DFT results

FeCo8Ir3B4 in Pm
functional: r²SCAN
volume: 10.1 Å³ per atom

BaNi2SiO6 in C2/m
functional: r2SCAN+U
volume: 12.2 Å³ per atom

Ca2Y2O5 in P-3
functional: r²SCAN
volume: 14.5 Å³ per atom

LaCrCoSi2 in P4/nmm
functional: r²SCAN
volume: 17.4 Å³ per atom

MgPd5P4 in P2_1/c
functional: r2SCAN+rVV10
volume: 15.8 Å³ per atom

MnO in R-3m
functional: r2SCAN+U
volume: 11.0 Å³ per atom
measured: MnO (Fm-3m): volume = 10.97 Å³/atom (diffraction)

RbNdTa2O6 in P4/mmm, nonmagnetic calculation
functional: r²SCAN
volume: 13.2 Å³ per atom

Th5Ir2Pt2Cd in P2/m
functional: r²SCAN
volume: 24.6 Å³ per atom

Nb5Co3 in P4/mmm
functional: r²SCAN
volume: 15.5 Å³ per atom

Ga2Se in I41/amd
functional: r2SCAN+rVV10
volume: 24.3 Å³ per atom

BaSr7Ti4Tc4O24 in P4/mmm
functional: r²SCAN
volume: 12.3 Å³ per atom

InZr2SiN5 in Pbcn
functional: r²SCAN
volume: 12.5 Å³ per atom

CaYF5 in P2_1/c
functional: r2SCAN+U
volume: 13.0 Å³ per atom

Ti2GeO3 in C2/m
functional: r2SCAN+U
volume: 13.2 Å³ per atom

beryllium phosphorus nitride in Fd-3m
functional: HSEsol
volume: 7.4 Å³ per atom

Ti3SiO6 in P-1
functional: r2SCAN+U
volume: 11.6 Å³ per atom

CoGeMoSe6 in Pca2_1
functional: r2SCAN+rVV10
volume: 23.4 Å³ per atom

Zr2CrAg in P4/nmm
functional: r²SCAN
volume: 19.2 Å³ per atom

La2Zn2BN3 in Immm
functional: r²SCAN
volume: 16.4 Å³ per atom

Rb7TlGe7SiTe12 in P1
functional: r2SCAN+rVV10
volume: 36.1 Å³ per atom

Sn2Sb2Te5 in P-3m1
functional: r2SCAN+rVV10
volume: 32.8 Å³ per atom

SrSn4 in R-3m
functional: r²SCAN
volume: 34.4 Å³ per atom
measured: SrSn4 (Cmcm): volume = 28.32 Å³/atom (293 K, diffraction)

Cr2CoGa in P4mm
functional: r²SCAN
volume: 12.5 Å³ per atom

Ag5SbPON in P-1
functional: r2SCAN+rVV10
volume: 17.1 Å³ per atom